Simulation summary

Zr₄NbC₅ (No. 139) by DFT (r2SCAN) => modulus of rigidity (G) 185 GPa, Young's modulus 444 GPa
Cu₂GaBS₄ (No. 121), temperature: 300 by DFT (r2SCAN) => c-axis lattice thermal conductivity at 300 K from the Boltzmann transport equation with r2SCAN 6.71 W/(m·K)
FeHfCl₆ (No. 163) by HSE06+D3 => calculated min. direct gap 3.72 eV, density 3.78 g/cc, decomposition energy ΔE_d (compound minus competing phases) 6 meV atom⁻¹
Hf₃WN₆ (No. 36) by DFT (r2SCAN) => calculated min. direct gap 2.31 eV
Ag2ZnSiTe4 (I-4) by DFT (r2SCAN) => lattice thermal conductivity along the a axis at 300 K from the Boltzmann transport equation with r2SCAN 1.28 W/(m·K), b-axis κ_l at T = 300 K obtained by solving the BTE with the r²SCAN functional 1.28 W/(m·K), c-axis lattice thermal conductivity at 300 K from the Boltzmann transport equation with r2SCAN 1.21 W/(m·K), phonon mean free path at 50% cumulative lattice thermal conductivity at 300 K (BTE, r2SCAN) 59.1 nm, directionally averaged lattice thermal conductivity κ_l at 300 K for a monoisotopic composition (Peierls–Boltzmann equation, r2SCAN) 1.28 W/(m·K), four-phonon scattering fraction for heat-carrying modes at 300 K from the Boltzmann transport equation with r2SCAN 23.0 %
CaAl₂Sb₂O₇ (No. 155) by derived from AMSET without the carriers' screening of phonons (r2SCAN's bands fitted to HSE06's, with spin-orbit coupling), and from the phonons' Boltzmann equation (r2SCAN) => peak n-type ZT at 900 K with the lattice thermal conductivity scaled from 300 K 0.2348
Mg2AlSbN4 (Pmn21) by hybrid DFT (HSE06) => κ_ph(300 K) along a from HSE06 Boltzmann transport calculations 63.37 W/(m·K), bb component of the lattice thermal conductivity tensor at 300 K (BTE with HSE06 force constants) 46.20 W/(m·K), c-axis lattice thermal conductivity at 300 K from the Boltzmann transport equation with HSE06 59.98 W/(m·K), phonon mean-free-path at a normalised accumulated thermal conductivity of 0.5 at 300 K (Peierls–Boltzmann equation, HSE06) 366.7 nm, κ_L,avg (300 K, isotopically pure, BTE, HSE06) 58.74 W/(m·K), 4ph share of the total scattering rate of heat-carrying phonons at 300 K (HSE06 phonon BTE) 1.9 %
elpasolite Cs₂NaInF₆ (111) by DFT (r2SCAN) => E_surf 0.41 J/m²
hexavanadium tridecaoxide (V₆O₁₃) (No. 12), double counting: fixed, bands: r2scan, kelvin: 600 by r2SCAN+DMFT at 600 K with a fixed double counting => relative change in resistivity for a tenfold reduction in the assumed scattering rate 18 %, paramagnetic-state electron thermal conductivity at 600 K from dynamical mean-field theory 2.3 W/(m·K)
eta6-Cu₅Sn₄ by DFT (r2SCAN) => mean atomic volume 17.5 Å^3/atom
Ba3In4O9 (R32) by r2SCAN0 => mean atomic volume 15.1 Å^3/atom
NbMoGaC (No. 164) by DFT (r2SCAN) => bulk modulus B_0 196 GPa
Sr₃Ga₂O₆ (No. 148) by DFT (r2SCAN) => magnetic moment per atom 0.00 μ_B/atom
MgSn(CO₃)₂ (No. 148) by optB86b-vdW => E_form -1.80 eV/atom
magnesium hydroxide fluoride (Mg(OH)F) (No. 62) by hybrid DFT (HSE06) => calculated min. direct gap 6.89 eV
Sc₃Bi₂Se (No. 164) by r2SCAN, from the optical spectrum => plasma frequency of the conduction electrons 3.06 eV
Co₂FeSn (No. 31) by DFT (r2SCAN) => site magnetic moment (max.) 2.97 μ_B, saturation magnetic polarisation J_s 0.00 T, absolute spin polarisation at the Fermi level 0.00 %, E(lowest non-FM order) − E(FM) -7 meV per magnetic atom [experimental value: Co2FeSn (Fm-3m): saturation moment per atom = 1.295 μB (film, 5 K, magnetometry)]
Na₃Sr₂SbO₆ (No. 70) by PBE0 => static dielectric constant 10.7
Zr4AlGe7 (I-4m2) by DFT (r2SCAN) => r2SCAN square-wire resistivity ρ (w = 8 nm, T = 300 K, any SOC correction included) 49.9 uOhm cm, τ_Drude (300 K, r2SCAN, SOC-corrected where applicable) 23.7 fs, phonon-limited resistivity at 77 K from the Ziman formula (r2SCAN, including any spin-orbit correction) 3.66 uOhm cm, intraband plasma energy at the r2SCAN level 2.70 eV, d ln ρ_e-ph/dT at T = 300 K (r2SCAN, SOC-corrected where applicable) 0.374 % per K, ratio of worst-direction to best-direction resistivity in r2SCAN, after any SOC correction 2.71
La₃YSc₄O₁₂ (No. 6) by DFT (r2SCAN) => bulk modulus B_0 170 GPa
Li₂BaGeTe₄ (211) (No. 121) by DFT (r2SCAN) => E_surf 0.36 J/m²
vanadyl molybdate (VMoO₅) (No. 85), temperature: 300, mass of: Mo, mass: 300.0 by Boltzmann equation in r2SCAN+U+rVV10, with Mo's mass set to 300 (remark: without scattering by spins) => r2SCAN+U Boltzmann-transport lattice thermal conductivity κ_lat at 300 K, averaged over x, y and z, with the mass of one element artificially changed 5.24 W/(m·K), phonon thermal conductivity κ_ph in the best heat-conducting direction at 300 K with the mass of one atomic species altered (Boltzmann transport, r2SCAN with a Hubbard U correction) 6.51 W/(m·K), κ_lat along the lowest-conductivity axis (T = 300 K, BTE, r²SCAN+U, mass of one atomic species changed) 2.72 W/(m·K), r²SCAN+U Boltzmann-transport phonon thermal conductivity anisotropy factor (maximum/minimum) at 300 K with one element's atomic mass altered 2.40, r2SCAN+U BTE mean phonon thermal conductivity κ_ph at 300 K with no isotope disorder and the mass of one element substituted 5.41 W/(m·K), κ_L along a at 300 K (r2SCAN+U BTE, one element's mass changed) 6.51 W/(m·K)
SrPtIn₄ (No. 63) by Eliashberg theory (on r2SCAN's linear response, with PBEsol's spin-orbit correction) => λ⟨ω²⟩ 48.3 meV², logarithmic average phonon frequency ω_log in r2SCAN, including any spin-orbit correction 9.0 meV
BaAg₂O₂ (No. 141) by DFT (r2SCAN) => mean atomic volume 18.6 Å^3/atom
CuPdS₂ (No. 53) by Boltzmann equation in r2SCAN (remark: without scattering by electrons; metallic, and in good metals electrons carry most of the heat; the lattice part leaves out scattering by electrons, so may be too high) => κ_e at 300 K (Wiedemann–Franz, r2SCAN) 24.00 W/(m·K), ratio of κ_L in the most conductive direction to that in the least conductive at 300 K (Boltzmann transport, r²SCAN) 1.39, worst-direction phonon thermal conductivity k_ph at 300 K (Boltzmann transport, r2SCAN) 15.62 W/(m·K), BTE-calculated mean phonon thermal conductivity κ_ph at 300 K using the r²SCAN functional 18.36 W/(m·K)
Zr3Ga5 (Cmcm) by DFT (r2SCAN) => magnetic moment per atom 0.00 μ_B/atom
Mg₂SeS (No. 115) by Boltzmann equation in r2SCAN+rVV10 => off-diagonal fraction κ_OD/κ_L at 300 K (BTE, r2SCAN) 0.00 %, ratio of κ_L in the most conductive direction to that in the least conductive at 300 K (Boltzmann transport, r²SCAN) 1.28, worst-direction phonon thermal conductivity k_ph at 300 K (Boltzmann transport, r2SCAN) 16.52 W/(m·K), mean ratio of phonon line width to phonon frequency at 300 K (DFT-BTE, r2SCAN) 0.70 %, BTE-calculated mean phonon thermal conductivity κ_ph at 300 K using the r²SCAN functional 19.60 W/(m·K)
Ca₂TiSnSi₂O₁₀ (No. 2) by hybrid DFT (HSE06) => magnetic moment per atom 0.00 μ_B/atom
zinc metal (Zn) (No. 225), non-spin-polarized by DFT (r2SCAN) => mean atomic volume 14.3 Å^3/atom [experimental value: Zn (P63/mmc): volume = 15.21 Å³/atom (diffraction)]
NiTiF₆ (No. 148) by DFT (r2SCAN) => magnetic moment per atom 0.00 μ_B/atom
NiAsO₃ (No. 1) by r2SCAN+U with independent particles and r2SCAN+U's gap, at 589 nm => birefringence at 589 nm (if below the direct band gap) 0.084, refractive index n at 589 nm (below the direct band gap) 2.12
orthorhombic distrontium germanide (No. 62) by harmonic phonons in HSE06 (as a correction to r2SCAN's) => average phonon frequency (HSE06) 102 1/cm, ZPE (HSE06) 18.9 meV atom⁻¹, minimum phonon frequency over cell-doubling q-points from HSE06 (negative values denote imaginary frequencies) 32 1/cm, phonon ω_max (HSE06) 168 1/cm, HSE06-calculated single-axis √⟨u²⟩ of Ge at T = 0 K 0.0491 angstrom, average force constant of germanium (HSE06) 58 N/m